Computed values

* thortveitite-type In2Si2O7, biaxial ε∥ = -1.5%, (100) plane: LDA atomic volume 12 Å³/atom [lab value: unstrained In2Si2O7 (C2/m): volume = 11.89 Å³/atom (300 K, diffraction)]
* zincblende SnGe, at 6 gigapascals: PBE atomic volume 27 Å³/atom
* Al2Zr5C3 (space group R-3m): PET-OMAD-S (machine-learned potential) atomic volume 16 Å³/atom
* hexagonal-diamond Ge (space group P63/mmc): r2SCAN atomic volume 23 Å³/atom [lab value: Ge (Fd-3m): volume = 22.64 Å³/atom (298 K, diffraction)]
* AgCsF3 (space group I4/mcm), biaxial ε∥ = -3.6%, (100) plane: PET-OMat-S (machine-learned potential) atomic volume 18 Å³/atom [lab value: unstrained AgCsF3 (I4/mcm): volume = 17.94 Å³/atom (diffraction)]
* WCdMg2Te6 (space group Imm2): PBEsol atomic volume 36 Å³/atom
* NbTaO4 (space group P2_1/c): PBEsol atomic volume 12 Å³/atom
* Ni4Co2FeMn (space group Pmm2), biaxial ε∥ = +0.5%, (010) plane: PET-OMat-S (machine-learned potential) atomic volume 11 Å³/atom
* SnZn6Ge (space group Pmm2): r2SCAN atomic volume 17 Å³/atom
* PtSi (space group P6_3/mmc): PET-OMat-S (machine-learned potential) atomic volume 16 Å³/atom [lab value: PtSi (Pnma): volume = 14.79 Å³/atom (diffraction)]
* Al5Co (space group P2/m), biaxial ε∥ = -1%, (001) plane: PBE atomic volume 15 Å³/atom
* MoAs (space group I4_1md): PBEsol atomic volume 16 Å³/atom
* K2NiF4-type Ca2SiO4: PBE atomic volume 11 Å³/atom [lab value: Ca2SiO4 (P21/c): volume = 14.02 Å³/atom (298 K, diffraction)]
* SnO2 (space group P4_2/nmc): PW91 atomic volume 12 Å³/atom [lab value: SnO2 (P42/mnm): volume = 11.92 Å³/atom (diffraction)]
* MoWS2Se2 (space group P3m1): LDA atomic volume 18 Å³/atom
* fcc Ca (space group Fm-3m), uniaxial strain ε = -1% along [001]: r2SCAN atomic volume 43 Å³/atom [lab value: unstrained Ca (Fm-3m): volume = 43.63 Å³/atom (299 K, diffraction)]
* NiCo2Si6 (space group P-3m1), biaxial ε∥ = -1.5%, (0001) plane: GFN1-xTB (tight binding) atomic volume 14 Å³/atom
* AlGaBiInSb4 (space group Aem2), biaxial ε∥ = -2%, (100) plane: PBEsol atomic volume 33 Å³/atom
* SiC4 (space group R3m): PBE atomic volume 8 Å³/atom
* HfTiSr2O6 (space group Fm-3m): SevenNet-l3i5 (machine-learned potential) atomic volume 13 Å³/atom
* MgBaF2Cl2 (space group Cm): PBE atomic volume 22 Å³/atom
* TaTiSi (space group P3212): PBEsol atomic volume 16 Å³/atom
* Zn2Ge (space group Fd-3m): PBEsol atomic volume 16 Å³/atom
* Ga2BaLi2 (space group I4/mmm): PBEsol atomic volume 23 Å³/atom